Computed values

| Formula | Space group | Case | Theory | Remark | Volume [Å³/atom] | observed |
|---|---|---|---|---|---|---|
| cassiterite (tin(IV) oxide) | - | -3% (001) biaxial strain | rigid-ion Morse (force field) | - | 11.5 | unstrained SnO2 (P42/mnm): volume 11.97 Å³/atom (diffraction) |
| antifluorite sodium monoxide | - | - | GGA-PBEsol | - | 14.0 | volume 14.25 Å³/atom (diffraction) |
| LiPN2 | I-42d, #122 | pressure: 10 GPa | PET-OMat-S (machine-learned potential) | - | 8.9 | LiPN2 (I-42d) at ambient pressure: volume 9.31 Å³/atom (diffraction) |
| ordered In0.5Al0.5N | R-3m, #166 | - | PET-OMat-S (machine-learned potential) | - | 10.7 | - |
| hexagonal WC | P-6m2 | +0.75% biaxial strain in the (10-10) plane | GGA-PBEsol | - | 10.4 | unstrained WC (P-6m2): volume 10.38 Å³/atom (300 K, diffraction) |
| fcc iridium | Fm-3m, #225 | pressure: 8 GPa | GGA-PBE | - | 14.2 | Ir (Fm-3m) at ambient pressure: volume 14.15 Å³/atom (diffraction) |
| VFe2Cd | Fm-3m, #225 | - | GGA-PBEsol | doubtful | 12.8 | - |
| Cs2AgBiCl6 double perovskite | Fm-3m | - | SevenNet-l3i5 (machine-learned potential) | - | 32.9 | volume 31.43 Å³/atom (293 K, diffraction) |